ThCr2Si2-type LaCo2P2, external pressure of 6 GPa by MACE-MPA-0 (machine-learned potential) => mean atomic volume 15 Å³ per atom
Ba2AuBi (space group Fm-3m, #225) by r2SCAN => mean atomic volume 36 Å³ per atom
HfAuIn (space group F-43m) by TM => mean atomic volume 22 Å³ per atom
Ruddlesden-Popper Ba2SnO4 (space group I4/mmm, #139), uniaxial strain ∥ [110]: +2% by rigid-ion Morse (force field) => mean atomic volume 17 Å³ per atom [experiment: unstrained Ba2SnO4 (I4/mmm): volume = 16.17 Å³/atom (diffraction)]
2H-WSe2 (space group P63/mmc) by r2SCAN+D3(BJ) => mean atomic volume 21 Å³ per atom [experiment: volume = 20.26 Å³/atom (diffraction)]
MgCdO2 (space group R-3m, #166) by PBEsol => mean atomic volume 11 Å³ per atom
NbNi4Ga (space group P-1, #2) by r2SCAN => mean atomic volume 12 Å³ per atom
CsLi2Cl2I (space group P2_1/m, #11) by PBEsol => mean atomic volume 31 Å³ per atom
Rb2Ga2SeTe3 (space group C2, #5) by HSE06 => mean atomic volume 37 Å³ per atom
Sr4Br7Cl (space group Pm) by TM => mean atomic volume 34 Å³ per atom
In2Ga3N5 (space group I-4m2) by r2SCAN0 => mean atomic volume 13 Å³ per atom
CdZnAlIn3O8 (space group R3m, #160) by optPBE-vdW => mean atomic volume 13 Å³ per atom
FeGa2Si (space group P6_3/mmc, #194) by HISS => mean atomic volume 13 Å³ per atom
BaIrZn3 (space group I4mm, #107) by PBEsol => mean atomic volume 21 Å³ per atom
RbLiTiF6 (space group P312) by PBEsol => mean atomic volume 16 Å³ per atom
SnH4 (space group I-43m) by rev-vdW-DF2 => mean atomic volume 17 Å³ per atom
Au4In7Sn (space group P-43m, #215) by r2SCAN => mean atomic volume 24 Å³ per atom
YTiZr (space group P3m1, #156) by rev-vdW-DF2 => mean atomic volume 23 Å³ per atom
Ag2InGaSeTe3 (space group P1, #1), external pressure of 4 GPa by PBEsol => mean atomic volume 28 Å³ per atom
Sc5C3N (space group P63mc) by MACE-MPA-0 (machine-learned potential) => mean atomic volume 15 Å³ per atom
LaYP2 (space group P4/mmm) by HSE06 => mean atomic volume 25 Å³ per atom
MgRuGa (space group Pmmm, #47) by MACE-MPA-0 (machine-learned potential) => mean atomic volume 19 Å³ per atom
SrZn2GaSi (space group I4mm, #107), uniaxial strain ∥ [100]: +1.6% by MS0 => mean atomic volume 20 Å³ per atom
tetragonal perovskite SrHfO3 by SevenNet-l3i5 (machine-learned potential) => mean atomic volume 14 Å³ per atom
InTaTe4 (space group P2/c, #13) by MS-B86bl => mean atomic volume 31 Å³ per atom
CeMnSi (space group P4/nmm) by HSEsol => mean atomic volume 18 Å³ per atom
NiSnF6 (space group R-3), -2% uniaxial strain along [0001] by HSE06 => mean atomic volume 14 Å³ per atom [experiment: unstrained NiSnF6 (R-3): volume = 13.18 Å³/atom (diffraction)]
CaMg2Se3 (space group Immm, #71) by SG4 => mean atomic volume 22 Å³ per atom
MgCN2 (space group I-4m2, #119) by r2SCAN => mean atomic volume 14 Å³ per atom
WMo2STe3Se2 (space group Cm, #8) by rVV10 => mean atomic volume 24 Å³ per atom
Ag6AsPS8 (space group Pm, #6) by PET-MAD-S 1.6 (machine-learned potential) => mean atomic volume 22 Å³ per atom
Sr2Al3 (space group Fdd2, #43) by optB86b-vdW => mean atomic volume 27 Å³ per atom